DFT results

When cubic cesium silver indium bromide is calculated with DFT-PBE, the theoretical minimum direct energy gap is 0.219 eV. When it is measured, the optical gap is 2.36 eV (powder, diffuse reflectance). When Be₂Cd₄SeTe₅ (Pmm2) is calculated with GLLB-SC, the harmonic mean of the directional hole effective masses is 0.270 m0. We ran MACE-MPA-0 (machine-learned potential) on MoSb₂ (Pnnm) and found that its atomic volume is 23.7 A^3/atom. When a 2D slab of Y₂OSe₂ is calculated with DFT-PBEsol, the electron affinity χ is 4.69 eV.